First-principles data

Experimentally, ZrSiO4 (zircon, I41/amd) has an electronic permittivity of 3.84 (above 10^12 Hz). PBE predicts that ZrSiO4 (Cmmm, no. 65) has a lowest ω_opt(Γ) (< 0 if imaginary) of 144.3 1/cm and an average ε∞ of 4.571.
r2SCAN gives Mn6IrNiN2 (P4/mmm, no. 123) (remark: without LO-TO splitting) a highest-frequency Γ mode without LO–TO splitting of 745 1/cm.
PBEsol predicts that a two-dimensional crystal of Re2MoS5Se (remark: doubtful: it includes the strain energy of another functional's geometry) has an enthalpy of formation of -0.55 eV per atom.
PBE predicts that ZrSi (Cmmm, no. 65) (on the lattice of TiSi) has a mean distance to the closest neighbouring atom of 2.632 Å and a ⟨d⟩ from the Zr site to its 12 NNs of 2.753 Å.
LDA predicts that Sn2GeSi (Pmm2, no. 25) (+3% biaxial strain in the (001) plane) has a strain energy per atom of 14.49 meV atom⁻¹ and a mean biaxial stress (tension positive) of 2.763 GPa.
PBE gives HfSi5N8 (Pm, no. 6) (remark: doubtful: it includes the strain energy of another functional's geometry) an enthalpy of formation of -1.15 eV per atom.
In experiments on ZnSe (F-43m), the C44 is 39.6 GPa (single crystal, 298 K), the Poisson's ratio is 0.28 (polycrystal, CVD), the longitudinal speed of sound is 4.58 km/s, the transverse speed of sound is 2.46 km/s and the Debye temperature is 273 K. PBE+U predicts that ZnSe has a single-crystal elastic constant C44 of 37.90 GPa, a Voigt-Reuss-Hill Poisson ratio ν_VRH of 0.290, a polycrystalline longitudinal sound velocity of 4.272 km/s, a vt (polycrystal) of 2.324 km/s and an elastic-constant Debye temperature TD of 270.8 K.
In experiments on unstrained LaOBiS2 (tetragonal layered, CeOBiS2 type, P4/nmm), the band gap is 1.0 eV (powder, diffuse reflectance). PBE+rVV10L gives tetragonal LaOBiS2 (-0.75% uniaxial strain along [110]) a computed direct gap Eg,dir of 0.870 eV.
PBE gives Ti3SiC4 (P-43m) an enthalpy of formation of -0.11 eV per atom.
MACE-MPA-0 (machine-learned potential) gives Al2MnNi (P4/mmm, no. 123) (-4.5% biaxial strain in the (100) plane, other dimensions held) a strain energy per atom of 52.66 meV atom⁻¹ and a mean biaxial stress (tension positive) of -16.60 GPa.
PBE predicts that Mn2PF (R-3m, no. 166) has an effective mass of electrons of 0.84 m_e.
RPBE predicts that MgCu2 (Fd-3m) (at 20 GPa) has an average DOS within approximately ±0.2 eV of the Fermi level of 0.401 states/eV per atom.
HSE06@PBE gives CdAlInTe4 (I-4, no. 82) a computed band gap Eg of 2.00 eV.
PBEsol gives NbSiC2 (R3m, no. 160) an average DOS within approximately ±0.2 eV of the Fermi level of 0.455 states/eV per atom and an average band velocity magnitude at EF of 3.434 10⁵ m/s.
PET-OMAD-S (machine-learned potential) predicts that Pt4Si3Ge (Pm, no. 6) (+3% biaxial strain in the (001) plane) has an atomic volume of 15.6 A^3/atom.
When GaSe (R3m) is measured, the band gap is 2.0 eV. LDA predicts that 3R-GaSe has a computed band gap Eg of 0.78 eV.